rhombohedral Mn2FeNbO6 (R3) was studied in HSE06, where its HSE06 band gap equals 2.56 eV.

Mg2AsI (R-3m) was studied in r²SCAN, where its density equals 3.56 g/cc and its E_coh equals 2.74 eV per atom.

Experiment gives BaSnS2 (P21/c) a volume of 28.57 Å³/atom (diffraction). monoclinic BaSnS2 (P2_1/c) was studied in r²SCAN, where its mean atomic volume equals 29.7 Å³ per atom.

Within PBE, Tl3TaSe4 (I-43m) is found to have a mean atomic volume of 32.8 Å³ per atom.

Within r²SCAN, monoclinic Sc2Fe2Si2C (C2/m) is found to have a density of 4.72 g/cc, an energy relative to the most stable decomposition products of -11 meV atom⁻¹, an E_coh of 5.49 eV per atom and a density of states at the Fermi level of 0.48 per eV per atom.

As measured, ZrOS (P213) has a volume of 15.40 Å³/atom (diffraction). Within PBE, cubic zirconium oxysulfide is found to have a mean atomic volume of 15.8 Å³ per atom.

Within r2SCAN+rVV10, Mn3(NH3)S3 (P21/m) is found to have a mean atomic volume of 13.3 Å³ per atom.

tetragonal FeIF (P4_2/mmc) was studied in r2SCAN+U, where its formation enthalpy equals -1.45 eV per atom.